* MgGeZnO3 [P3m1, trigonal]: MACE-MPA-0 (machine-learned potential) (remark: without LO-TO splitting) highest zone-center phonon frequency 555 cm⁻¹
* 4H-Ge [P63/mmc, hexagonal], +1% biaxial strain parallel to (0001): PBEsol (remark: without LO-TO splitting) highest zone-center phonon frequency 280 cm⁻¹ [observed: unstrained Ge (diamond, Fd-3m): highest zone-centre phonon = 300.7 cm⁻¹ (single crystal, 298 K, Raman scattering)]
* SiO2 [P3121, trigonal]: SevenNet-l3i5+D3(BJ) (machine-learned potential) (remark: without LO-TO splitting) highest zone-center phonon frequency 1123 cm⁻¹ [observed: highest zone-centre phonon = 1157 cm⁻¹ (1.5 K, infrared reflectivity fit)]
* SnCdSeTe [P4mm, tetragonal]: LDA (remark: without LO-TO splitting) highest zone-center phonon frequency 132 cm⁻¹
* Tl2SnCl6 [Fm-3m, cubic]: r2SCAN (remark: without LO-TO splitting) highest zone-center phonon frequency 313 cm⁻¹
* YB6 [Pm-3m, cubic]: PET-OMAD-S (machine-learned potential) (remark: without LO-TO splitting) highest zone-center phonon frequency 1352 cm⁻¹
* Zr2HfO6 [P-3m1, trigonal]: PBE (remark: without LO-TO splitting) highest zone-center phonon frequency 595 cm⁻¹
* TiBi [Fm-3m, cubic], constrained to the ScBi lattice: PBEsol (remark: without LO-TO splitting) highest zone-center phonon frequency 161 cm⁻¹
* MgSnBi2 [R3m]: PET-OMat-S (machine-learned potential) (remark: without LO-TO splitting) highest zone-center phonon frequency 196 cm⁻¹
* CdO [Fm-3m, cubic], +0.8% uniaxial deformation along [110]: PBE (remark: without LO-TO splitting) highest zone-center phonon frequency 243 cm⁻¹ [observed: unstrained CdO (rocksalt, Fm-3m): highest zone-centre phonon = 262 cm⁻¹ (infrared measurements)]
* Al4PAs3 [Amm2, orthorhombic]: GFN1-xTB (tight binding) (remark: without LO-TO splitting) highest zone-center phonon frequency 393 cm⁻¹
* Ta3NbP4 [Pmmm, orthorhombic]: PET-OMat-S (machine-learned potential) (remark: without LO-TO splitting) highest zone-center phonon frequency 377 cm⁻¹
* Pb7S4Se3 [R-3m, rhombohedral]: PET-OMat-S (machine-learned potential) (remark: without LO-TO splitting) highest zone-center phonon frequency 215 cm⁻¹
* Pb2SnTiO6 [Fm-3m, cubic], under 3 GPa: PBEsol (remark: without LO-TO splitting) highest zone-center phonon frequency 820 cm⁻¹
* NaTl-type LiAl, +1.5% biaxial strain parallel to (001): revPBE (remark: without LO-TO splitting) highest zone-center phonon frequency 379 cm⁻¹
* RuPt [P4/mmm, tetragonal]: PBEsol (remark: without LO-TO splitting) highest zone-center phonon frequency 212 cm⁻¹